Calculated properties

Measurements on UPtSn (F-43m) find a volume of 24.14 Å³/atom (diffraction). r²SCAN predicts that the U-Pt-Sn compound UPtSn (P$\bar{6}$2m) has a volume of 22.6 Å3/atom.